First-principles data

[PET-OMat-S (machine-learned potential)] MgHg3STe3 (Amm2): VRH shear modulus G = 12.60 GPa, E_VRH = 33.85 GPa, Poisson's ratio from the Hill-averaged bulk and shear moduli = 0.343, polycrystalline longitudinal elastic wave velocity vl = 2.870 km s⁻¹, aggregate shear-wave velocity VS = 1.401 km s⁻¹, elastic-constant Debye temperature TD = 145.1 K
[PET-OMat-S (machine-learned potential)] triclinic silica (P1): atomic volume = 17.5 A^3/atom; vs experiment: volume = 14.74 Å³/atom (diffraction)
[DFT-PBEsol] trigonal RbSnP (P3m1) (remark: doubtful): ε(0) = 12.3
[DFT-r2SCAN] cubic CaBeSi (F-43m): atomic volume = 20.7 A^3/atom
[DFT-r2SCAN] monoclinic Co2Fe (C2/c), +2.4% uniaxial strain along [010]: N(E) within ~0.2 eV of EF = 0.824 states/eV per atom, spin polarisation near the Fermi level = -70.78 %, maximum atom-resolved spin moment = 2.827 μB
[DFT-PBEsol] tetragonal TiV2 (I4/mmm): atomic volume = 14.2 A^3/atom
[WC] cubic MoIn4 (Im-3m) (remark: without LO-TO splitting): maximum zone-center phonon frequency (no LO-TO splitting) = 240 cm-1
[DFT-r2SCAN] rhombohedral BaPtAuIn (R3m): formation enthalpy = -0.72 eV/atom
[DFT-r2SCAN] rhombohedral Mg3Ga2O6 (R3m), -2.4% biaxial strain in the (0001) plane (remark: without LO-TO splitting): maximum zone-center phonon frequency (no LO-TO splitting) = 732 cm-1
[DFT-PBEsol] monoclinic CsRb2Bi3Te2SSe3 (Cm): maximum phonon frequency at Γ (simulation cell) = 194.5 cm-1, ΔE_mix vs. Cm Cs3Bi3Te2SSe3 and Cm Rb3Bi3Te2SSe3 = 1.423 meV atom⁻¹
[optB88-vdW] WMo3N4 (Pmm2) (remark: doubtful: it includes the strain energy of another functional's geometry): formation enthalpy = -0.46 eV/atom
[DFT-r2SCAN] Ca3AlN3 (P4/mmm), -1% uniaxial strain along [001]: avg. transverse strain εT = 0.279 %
[DFT-PBEsol] tetragonal MgTaCo2 (P4/mmm), +1.6% biaxial strain in the (001) plane: N(E) within ~0.2 eV of EF = 0.859 states/eV per atom, average electron speed at the Fermi level = 2.663 10⁵ m/s, maximum atom-resolved spin moment = 0.000 μB, E_strain = 4.892 meV atom⁻¹, mean in-plane stress σ∥ (positive = tensile) = 3.295 GPa, spin polarisation near the Fermi level = 27.66 %
[LAK] tetragonal Rb2PoI6 (I4/m): calculated bandgap energy = 2.06 eV
[DFT-HSE06] YScAl2N4 (P4/mmm) (remark: without LO-TO splitting): maximum zone-center phonon frequency (no LO-TO splitting) = 703 cm-1
[Stillinger-Weber (force field)] monoclinic Cd6Se4TeS (Cm): bulk elastic modulus = 52 GPa
[PET-OMat-S (machine-learned potential)] monoclinic IrSbP (P21/c): formation enthalpy = -0.57 eV/atom
[AM05] Pb4SiGe3 (P3m1), -0.75% biaxial strain in the (10-10) plane: N(E) within ~0.2 eV of EF = 0.161 states/eV per atom, E_strain = 1.033 meV atom⁻¹, mean in-plane stress σ∥ (positive = tensile) = -0.626 GPa
[r2SCAN+D3(BJ)] monoclinic zinc molybdate (P21/c), -1.5% biaxial strain in the (001) plane: average ε∞ = 2.330, n_avg (long-wavelength limit, mean over directions) = 1.526
[mTASK] tetragonal MoIr4Al3 (P4/mmm): N(E) within ~0.2 eV of EF = 0.607 states/eV per atom
[DFT-r2SCAN] hexagonal NaBeAs (P-6m2): phonon thermal conductivity along the c-axis at 300 K = 2.942 W/m·K
[HSE06+D3(BJ)] monoclinic WV2S5Te (Cm), on the lattice of WMo2S5Te: N(E) within ~0.2 eV of EF = 0.147 states/eV per atom, spin polarisation near the Fermi level = -59.02 %, maximum atom-resolved spin moment = 1.052 μB
[DFT-PBEsol] Cs2PoCl6 (Fm-3m): bulk elastic modulus = 10 GPa
[DFT-HSE06] monoclinic Ag2CdSnSTe3 (Cm), -3% uniaxial strain along [010], other dimensions held: calculated lowest direct bandgap = 0.502 eV
[DFT-r2SCAN] rhombohedral Sc3S2 (R-3m), +2.4% uniaxial strain along [0001]: ρ(300 K) = 87.1 micro-ohm cm
[rMGGAC] cubic LaNiBi (F-43m): reciprocal of the direction-averaged inverse hole effective mass = 0.218 m0
[OFR2] trigonal ordered CGe0.5Si4.5 (P3m1): atomic volume = 16.9 A^3/atom
[PET-OMat-S (machine-learned potential)] zincblende zinc oxide, +2.25% shear strain between [001] and [110]: average κL at 300 K = 51.25 W/m·K, κl,avg (300 K, no isotope scattering) = 56.38 W/m·K; vs experiment: unstrained ZnO (wurtzite, P63mc): thermal conductivity = 0.54 W/(cm K) (300 K)
[DFT-HSE06] rhombohedral CsCu2BiCl6 (R-3), -2% uniaxial strain along [0001]: calculated lowest direct bandgap = 3.525 eV
[DFT (LDA)] orthorhombic TaNb2Mn (Immm): formation enthalpy = -0.03 eV/atom
[optB88-vdW] tetragonal NbCdGa2 (P4/mmm): formation enthalpy = -0.01 eV/atom
[DFT-HSE06] cubic indium nitride (F-43m), at 5 GPa: calculated lowest direct bandgap = 0.660 eV; vs experiment: InN (zincblende, F-43m) at ambient pressure: band gap = 0.61 eV (direct)